Simulation summary

Compound, Symmetry, Theory, Remark, ΔE_f [eV atom⁻¹], lab value
CaAuZn3, I4mm, DFT-LDA, doubtful: it includes the strain energy of another functional's geometry, -0.38, -
Ca3ZnAl3Ga2, P-62m, DFT-LDA, doubtful: it includes the strain energy of another functional's geometry, -0.42, -
WAu3, Pmmm, PET-OMAD-S (machine-learned potential), -, 0.27, -
Li2MgCdP2, P-4m2, BLYP, doubtful: it includes the strain energy of another functional's geometry, -0.71, -
Ta2VFeCo2, C2/m, WC, -, -0.29, -
Ga3SbN3As, P3m1, r2SCAN+SOC, -, -0.32, -
Li5PS, P4/mmm, MS0, -, -1.05, -
MgZn3SSe3, Pmm2, PET-OMAD-S (machine-learned potential), -, -0.83, -
BaPd3Au2, P6/mmm, GGA-PBEsol, -, -0.46, -
MgZn2S3, R3m, MACE-MPA-0 (machine-learned potential), -, -1.00, -
YCu, P63/mmc, MACE-MPA-0 (machine-learned potential), -, -0.10, YCu (Pm-3m): formation enthalpy -39 kJ/mol
RbCuCl2, P4/nmm, r²SCAN, -, -1.38, -